Simulation summary

AgAsS2 [Pc] / PBE / volume per atom: 21.5 Å³/atom; vs measured: AgAsS2 (R-3): volume 21.44 Å³/atom (diffraction)